First-principles data

formula; space group; system; theory; formation energy from the elements [eV/atom]; observed
Li47N11Te7; Cm; -; DFT (r2SCAN); -0.7; -
hexagonal InVCl3; P63/mmc; -; r2SCAN+rVV10; -1.5; -
monoclinic Sm2Ta2O7Cl2; C2/m; -; DFT (r2SCAN); -3.3; -
monoclinic Sc4Ni3Al5; Pm; -; DFT (PBE); -0.6; -
orthorhombic AgMgScS3; Imm2; -; r2SCAN+rVV10; -1.5; -
hexagonal HgZrTe2; P63/mmc; -; DFT (r2SCAN); -0.8; -
tetragonal Pa2ZnAs4; I-42d; -; DFT (r2SCAN); -0.7; -
Cs5GdS4; C2/c; -; DFT (PBE); -1.3; -
orthorhombic CeUNi2Al; Cmmm; non-spin-polarized; DFT (r2SCAN); -0.3; -
monoclinic SiO2; P21/c; -; r2SCAN+rVV10; -3.0; SiO2 (tridymite): formation enthalpy = -217.1 kcal/mol
monoclinic LiMnO2; C2/m; -; r2SCAN+U; -2.2; LiMnO2 (Pmmn): formation enthalpy = -839.4 kJ/mol (powder, 300 K)
Rb2SnTeO6; P-31c; -; r2SCAN+rVV10; -1.7; -